Compound; Symmetry; System; experiment; Method; Remark; IP [eV]
Ca2NbN3; C2/c; (100) facet, 9.2 Å film; -; LDA; -; 4.68
KNa2VO4; -; (100) slab, about 14 Å thick (on the ordered crystal's own axes); -; vdW-DF3-opt2; -; 6.34
Rb2NaRhCl6; P-3m1; (11-20) facet, 10.4 Å film; -; PBEsol; -; 5.68
Rb2YScS4; -; (11-20) slab, about 8 Å thick, with K for the outermost Rb; -; MS0; -; 4.78
Rb2KOCl; Cmcm; (100) facet, 4.1 Å film; -; HSE03; -; 2.40
KNaZnSe2; C2/c; (001) facet, 8.1 Å film; -; LDA; -; 4.49
BaBi2O4; R-3m; free-standing 2D crystal, 1 layer; -; rVV10; -; 4.80
In4AlP4Sb; Imm2; (100) surface, 8.4 Å film; -; LDA; -; 4.82
MgCd2S3; Immm; (010) facet, 10.7 Å film; -; rev-vdW-DF2; -; 5.37
AuRhO2; P6_3/mmc; (10-10) facet, 13.3 Å film; -; r2SCAN; -; 4.98
Ca2SF2; -; (11-20) slab, about 10 Å thick (on the ordered crystal's own axes); -; r2SCAN; -; 4.77
Pb2SeTe; C2/m; (010) surface, 4.4 Å film; -; BEEF-vdW; -; 4.98
Sr2CN2F2; P-3m1; (11-20) surface, 4.0 Å film; -; r2SCAN; -; 4.70
germanium(II) sulfide (GeS); P3m1; free-standing 2D crystal, 2 layers; GeS (orthorhombic layered, Pnma): ionisation energy = 5.74 eV (XPS); rVV10; doubtful; 6.36
orthorhombic calcium metagermanate perovskite; -; (100) facet, 8.0 Å film; -; r²SCAN+rVV10; -; 6.58
orthorhombic CsMnO4; Pnma; (001) surface, 4.0 Å film; -; r2SCAN; -; 7.51